Computed values

TaGe (Fm-3m, #225)
functional: DFT-r2SCAN
V/N: 17.9 Å^3/atom

KNbS3 (Amm2)
functional: DFT-PBEsol
V/N: 22.9 Å^3/atom

CBrN (R3m)
functional: r2SCAN+D4
V/N: 21.7 Å^3/atom

Mg2PbCl6 (P-31m, #162), (0001) biaxial strain, ε = +1.5%
functional: TM
V/N: 24.9 Å^3/atom

skippenite (Bi2Se2Te) (R-3m, #166), (11-20) biaxial strain, ε = +4.5%
functional: r2SCAN+D3(BJ)
V/N: 33.0 Å^3/atom
measured: unstrained Bi2Se2Te (R-3m): volume 29.43 Å³/atom (diffraction)

Cd3Zn4S3Se4 (R3m, #160)
functional: DFT-r2SCAN
V/N: 19.4 Å^3/atom

V6RuCo (Pm-3, #200)
functional: DFT-r2SCAN
V/N: 12.9 Å^3/atom

ordered PtGe0.5Si0.5 (Pmc2_1, #26)
functional: DFT-PBEsol
V/N: 15.5 Å^3/atom

ordered Mg0.5Hg0.5S0.25Se0.75 (P3m1, #156)
functional: MACE-MPA-0 (machine-learned potential)
V/N: 28.1 Å^3/atom

BaSr2Li4 (Immm, #71)
functional: DFT-PBEsol
V/N: 37.1 Å^3/atom

GePbC2 (P3m1)
functional: DFT-PBEsol
V/N: 15.1 Å^3/atom

Mg6S5Te (R3)
functional: WC
V/N: 24.6 Å^3/atom

Zn2GeTe4 (I-42m, #121)
functional: PBE0
V/N: 31.2 Å^3/atom

MoCr5AlGa (Pmm2, #25), (001) biaxial strain, ε = +2.4%
functional: DFT-PBEsol
V/N: 12.7 Å^3/atom

Ag3Mg2F7 (I4/mmm, #139), at 16 GPa
functional: DFT-r2SCAN
V/N: 11.0 Å^3/atom

Sc5Ge3 (P6_3/mcm, #193), (0001) biaxial strain, ε = -3%
functional: DFT-HSE06
V/N: 19.2 Å^3/atom